L12 FePd3 (Pm-3m): theory against experiment

C11
- lab: 206 GPa (L12 ordered (Cu3Au type), 80 K)
- calculated, SevenNet-0 (machine-learned potential): 191.7 GPa
- calculated, MACE-MPA-0 (machine-learned potential): 237.5 GPa
- calculated, r2SCAN: 249 GPa
- calculated, PET-OMat-S (machine-learned potential): 196.6 GPa
- calculated, revPBE: 218.3 GPa
- calculated, SevenNet-l3i5 (machine-learned potential): 255.3 GPa
- calculated, PBE: 224.6 GPa
- calculated, EAM (force field): 242.2 GPa
- calculated, PBEsol: 263.4 GPa

Net moment
- lab: 1.1 μB (saturation moment per atom, Cu3Au type, polycrystal, atomically ordered, extrapolated to 0 K, magnetisation)
- lab: 1 μB (saturation moment per atom, Cu3Au type, approximate value)
- lab: 1.09 μB (saturation moment per atom, Cu3Au type, 0 K, ordered state)
- calculated, vdW-DF3-opt2: 1.07 μB/atom
- calculated, HSE12: 1.153 μB/atom
- calculated, PBEsol+SOC: 1.074 μB/atom
- calculated, LDA: 1.055 μB/atom
- calculated, PBE+D3: 1.07 μB/atom
- calculated, OFR2: 1.081 μB/atom
- calculated, PBE: 1.076 μB/atom
- calculated, PBEsol: 1.077 μB/atom
- calculated, HSE06: 1.139 μB/atom
- calculated, rSCAN: 1.105 μB/atom
- calculated, PBE0: 1.157 μB/atom
- calculated, r2SCAN: 1.107 μB/atom
- calculated, vdW-DF-cx: 1.072 μB/atom
- calculated, r2SCAN+D4: 1.113 μB/atom

Formation energy
- lab: -63.99 kJ/mol, or -0.1658 eV/atom (formation enthalpy, high-temperature direct synthesis calorimetry)
- calculated, revPBE+D3: -0.081 eV/atom
- calculated, SevenNet-l3i5 (machine-learned potential): -0.132 eV/atom
- calculated, r2SCAN+D3: -0.15 eV/atom
- calculated, r2SCAN: -0.156 eV/atom
- calculated, PBE+D3: -0.084 eV/atom
- calculated, PBE0: -0.33 eV/atom
- calculated, LDA: -0.009 eV/atom
- calculated, PBEsol: -0.079 eV/atom
- calculated, PBE: -0.102 eV/atom
- calculated, r2SCAN+rVV10: -0.155 eV/atom
- calculated, HSE06: -0.346 eV/atom
- calculated, TM: -0.092 eV/atom
- calculated, the RPA on formation and cohesion (on r2SCAN's orbitals): -0.25 eV/atom
- calculated, PET-OMat (a learned potential that was trained on PBE), at its own relaxed structure and not DFT's: -0.109 eV/atom